DFT results

| Compound | Symmetry | System | expt. | Functional | Remark | Result |
|---|---|---|---|---|---|---|
| PbLi₂GeSe₄ | I4̄ | Sb at the Pb position, substitution level 1/4 | - | PBE | doubtful: it includes the strain energy of another functional's geometry | ΔE_sub 1.4 eV |
| HgLi₃ intermetallic | Fm3̄m | - | - | r²SCAN | - | electronic density of states near the Fermi level (within about 0.2 eV) 0.396 states/eV per atom; average Fermi velocity 8.343 10⁵ m/s |
| Mo₂Nb₂SeS₅ | Pm | - | - | PET-OMat-S (machine-learned potential) | - | ΔEf -0.8 eV atom⁻¹ |
| AuGaAl intermetallic | P4mm | - | - | PBEsol | - | lattice parameter a 3.049 Å; c-axis length 5.779 Å; ρ 9.077 g cm⁻³; avg. NN distance rNN 2.548 Å; shortest interatomic contact 2.496 Å |
| titanium chromium oxide (TiCrO₄) | Cmmm | (100) slab, film thickness 9.6 Å | - | PBEsol | - | total magnetic moment per atom 0.3 μ_B/atom |
| strontium magnesium rhenium oxide (Sr₂MgReO₆) | Fm3̄m | neutral Mg vacancy defect, 40-atom simulation cell, with respect to the elemental phases | - | r²SCAN | - | formation enthalpy 4.7 eV |
| BaGa2Au3 | P-3m1 | - | - | PET-OMAD-S (machine-learned potential) | - | bulk modulus K 69 GPa |
| cubic AlAs | - | - | volume = 22.67 Å³/atom (diffraction) | PBEsol | - | cell volume per atom 23 Å³/atom |
| BaHfS3 | Pm-3m | neutral S vacancy, 40-atom cell, from the pure elements | - | PBE | doubtful | formation enthalpy 2.3 eV |
| thortveitite-type Mg2As2O7 | C2/m | (110) surface, 5.1 Å film | - | HSE06@PBE | doubtful: the cells may differ in a second way, such as a distortion that only some of them made, so their differences needn't come from the stated change | VBM depth below vacuum 9.1 eV |
| CdI2-type FeBr₂ | - | freestanding sheet, number of layers: 2 | - | rev-vdW-DF2 | - | work function 5.4 eV |
| wurtzite ZnSe | P63mc | (11-20) surface, 6.0 Å film | ZnSe (F-43m): surface energy = 0.6 J/m² ((110) face, fracture energy, fracture experiments) | r²SCAN | - | surface energy 0.4 J/m^2 |
| Au₂Ag intermetallic | Immm | (010) slab, film thickness 8.2 Å | - | PBEsol | - | computed E_gap 0.0 eV |
| PdAu | Pm-3m | - | - | PBE | doubtful | electronic density of states near the Fermi level (within about 0.2 eV) 0.652 states/eV per atom |
| Cd2Al3GaS8 | C2 | - | - | r²SCAN | - | average distance from Ga to its 4 nearest neighbors 2.286 Å; average distance from Al to its 4 nearest neighbors 2.257 Å |
| potassium bismuth oxide (KBiO₃) | R3̄c | (112̄0) slab, film thickness 9.1 Å | bulk KBiO3 (phase not stated): band gap = 2.04 eV | PBE | - | computed E_gap 0.0 eV |